Simulation summary

At the SevenNet-l3i5 (machine-learned potential) level, trigonal Ag₂PbGeO₄ [P3̄m1] shows a GH of 20.35 GPa, an aggregate Young's modulus Y (VRH) of 56.99 GPa, a stiffness matrix element C11 of 108.1 GPa, a stiffness matrix element C12 of 60.61 GPa, a stiffness matrix element C13 of 86.43 GPa and a stiffness matrix element C33 of 272.7 GPa. At the PET-MAD-S 1.6 (machine-learned potential) level, cubic NaMoN₃ [Pm3̄m] shows a GH of 66.40 GPa, an aggregate Young's modulus Y (VRH) of 174.3 GPa, a stiffness matrix element C11 of 411.6 GPa, a stiffness matrix element C12 of 26.30 GPa, a stiffness matrix element C44 of 26.19 GPa and a polycrystalline Poisson's ratio ν (Hill average) of 0.312. According to PET-OMat-S (machine-learned potential), In4PAs2Sb [Cm] has a GH of 24.13 GPa and an aggregate Young's modulus Y (VRH) of 61.63 GPa. At the PET-MAD-S 1.6 (machine-learned potential) level, tetragonal GaAlWO₆ [P4̄2₁m] shows a GH of 124.5 GPa, an aggregate Young's modulus Y (VRH) of 314.7 GPa, a stiffness matrix element C11 of 308.5 GPa, a stiffness matrix element C12 of 179.4 GPa, a stiffness matrix element C13 of 145.0 GPa and a stiffness matrix element C33 of 462.8 GPa. According to PET-OMat-S (machine-learned potential), orthorhombic Pd₂Ag₃Cu₂Ga [Pmmm] has a GH of 35.47 GPa and an aggregate Young's modulus Y (VRH) of 96.78 GPa. According to GFN1-xTB (tight binding), cubic CdZnGa₄O₈ [F4̄3m] has a GH of 30.25 GPa, an aggregate Young's modulus Y (VRH) of 81.34 GPa, a stiffness matrix element C11 of 111.8 GPa, a stiffness matrix element C12 of 74.94 GPa, a stiffness matrix element C44 of 42.12 GPa and a polycrystalline Poisson's ratio ν (Hill average) of 0.345. At the MACE-MPA-0 (machine-learned potential) level, tetragonal AgZn [P4/mmm] (relaxed from Cmmm) (remark: doubtful) shows a GH of 19.88 GPa, an aggregate Young's modulus Y (VRH) of 55.44 GPa, a stiffness matrix element C11 of 92.99 GPa, a stiffness matrix element C12 of 84.50 GPa, a stiffness matrix element C44 of 47.83 GPa and a polycrystalline Poisson's ratio ν (Hill average) of 0.394. According to SevenNet-0 (machine-learned potential), tetragonal In₅P₃Bi₂ [I4̄m2] (remark: doubtful: it relaxed to a cell whose proportions differ from the given one's by over 8%) has a GH of 11.77 GPa, an aggregate Young's modulus Y (VRH) of 32.23 GPa, a stiffness matrix element C11 of 54.15 GPa, a stiffness matrix element C12 of 29.81 GPa, a stiffness matrix element C13 of 35.61 GPa and a stiffness matrix element C33 of 62.82 GPa. At the MACE-MPA-0 (machine-learned potential) level, rhombohedral ZrVSiN [R3m] shows a GH of 37.02 GPa, an aggregate Young's modulus Y (VRH) of 101.0 GPa, a stiffness matrix element C11 of 171.2 GPa, a stiffness matrix element C12 of 88.61 GPa, a stiffness matrix element C13 of 112.7 GPa and a stiffness matrix element C33 of 149.9 GPa. According to PET-OMat-S (machine-learned potential), Ta3Nb5P8 [P3m1] has a GH of 119.5 GPa, an aggregate Young's modulus Y (VRH) of 296.4 GPa, a stiffness matrix element C11 of 274.5 GPa, a stiffness matrix element C12 of 119.6 GPa, a stiffness matrix element C13 of 130.6 GPa and a stiffness matrix element C33 of 438.6 GPa. According to MACE-MPA-0 (machine-learned potential), hexagonal KSr₂AsCl₂ [P6̄m2] has a GH of 11.18 GPa, an aggregate Young's modulus Y (VRH) of 28.72 GPa, a stiffness matrix element C11 of 44.41 GPa, a stiffness matrix element C12 of 22.46 GPa, a stiffness matrix element C13 of 5.87 GPa and a stiffness matrix element C33 of 44.34 GPa. At the PET-OMAD-S (machine-learned potential) level, trigonal InSc₂AlN₄ [P3m1] shows a GH of 53.23 GPa, an aggregate Young's modulus Y (VRH) of 142.7 GPa, a stiffness matrix element C11 of 228.8 GPa, a stiffness matrix element C12 of 116.6 GPa, a stiffness matrix element C13 of 115.0 GPa and a stiffness matrix element C33 of 192.4 GPa. At the MACE-MPA-0 (machine-learned potential) level, cubic TiSiO₄ [F4̄3m] shows a GH of 26.74 GPa, an aggregate Young's modulus Y (VRH) of 73.94 GPa, a stiffness matrix element C11 of 127.2 GPa, a stiffness matrix element C12 of 94.16 GPa, a stiffness matrix element C44 of 36.92 GPa and a polycrystalline Poisson's ratio ν (Hill average) of 0.383. According to PBE+D3(BJ), hexagonal GaS [P6₃mc] has a GH of 21.76 GPa, an aggregate Young's modulus Y (VRH) of 53.92 GPa, a stiffness matrix element C11 of 111.5 GPa, a stiffness matrix element C12 of 28.83 GPa and a stiffness matrix element C13 of 10.18 GPa. At the PW91 level, cubic NiCu₃ [Pm3̄m] shows a GH of 51.48 GPa, an aggregate Young's modulus Y (VRH) of 139.5 GPa, a stiffness matrix element C11 of 185.9 GPa, a stiffness matrix element C12 of 147.9 GPa, a stiffness matrix element C44 of 97.72 GPa and a polycrystalline Poisson's ratio ν (Hill average) of 0.355. At the PET-OMAD-S (machine-learned potential) level, monoclinic InGaSb₂ [Cm] shows a GH of 22.33 GPa and an aggregate Young's modulus Y (VRH) of 57.22 GPa. At the MACE-MPA-0 (machine-learned potential) level, monoclinic HfZrPtP [P2₁/m] shows a GH of 64.11 GPa, an aggregate Young's modulus Y (VRH) of 169.0 GPa, a polycrystalline Poisson's ratio ν (Hill average) of 0.318, a polycrystalline longitudinal elastic wave velocity vl of 4.573 km s⁻¹, a transverse sound velocity vt of the polycrystalline aggregate of 2.363 km s⁻¹ and an elastic Debye temperature θD of 301.0 K. At the MACE-MPA-0 (machine-learned potential) level, Fe6CoPtNi2 [P4mm] shows a GH of 59.27 GPa, an aggregate Young's modulus Y (VRH) of 160.6 GPa, a stiffness matrix element C11 of 255.1 GPa, a stiffness matrix element C12 of 114.2 GPa, a stiffness matrix element C13 of 179.7 GPa and a stiffness matrix element C33 of 205.9 GPa. At the GFN1-xTB (tight binding) level, cubic InB₃N₄ [P4̄3m] shows a GH of 123.6 GPa, an aggregate Young's modulus Y (VRH) of 318.2 GPa, a stiffness matrix element C11 of 382.3 GPa, a stiffness matrix element C12 of 182.7 GPa and a stiffness matrix element C44 of 142.6 GPa. At the EAM (force field) level, Zr2PdNi [P4/mmm] (remark: doubtful: it relaxed to a cell whose proportions differ from the given one's by over 8%) shows a GH of 40.67 GPa, an aggregate Young's modulus Y (VRH) of 110.9 GPa, a stiffness matrix element C11 of 170.4 GPa, a stiffness matrix element C12 of 104.8 GPa, a stiffness matrix element C13 of 127.9 GPa and a stiffness matrix element C33 of 162.6 GPa. According to DFT (LDA), hexagonal GaBN₂ [P6̄m2] has a GH of 24.19 GPa, an aggregate Young's modulus Y (VRH) of 67.22 GPa, a stiffness matrix element C11 of 440.5 GPa, a stiffness matrix element C12 of 351.2 GPa and a stiffness matrix element C13 of 2.31 GPa. At the PET-OMat-S (machine-learned potential) level, W2Ti2Si3Ge [Pm] shows a GH of 72.98 GPa and an aggregate Young's modulus Y (VRH) of 189.5 GPa. According to PET-OMAD-S (machine-learned potential), Ag3As [P63/mmc] has a GH of 12.43 GPa, an aggregate Young's modulus Y (VRH) of 35.65 GPa, a stiffness matrix element C11 of 110.3 GPa, a stiffness matrix element C12 of 97.93 GPa, a stiffness matrix element C13 of 59.29 GPa and a stiffness matrix element C33 of 158.7 GPa. According to WC, wurtzite InN [P63mc] (remark: doubtful) has a GH of 46.03 GPa, an aggregate Young's modulus Y (VRH) of 122.6 GPa, a stiffness matrix element C11 of 193.9 GPa, a stiffness matrix element C12 of 99.84 GPa, a stiffness matrix element C13 of 80.44 GPa and a stiffness matrix element C33 of 189.6 GPa. In experiments on it, the C12 is 104 GPa (wurtzite, 300 K). In experiments on InN (P63mc), the C11 is 225 GPa (film, grazing-incidence inelastic x-ray scattering), the C13 is 108 GPa (film, grazing-incidence inelastic x-ray scattering) and the C33 is 265 GPa (film, grazing-incidence inelastic x-ray scattering).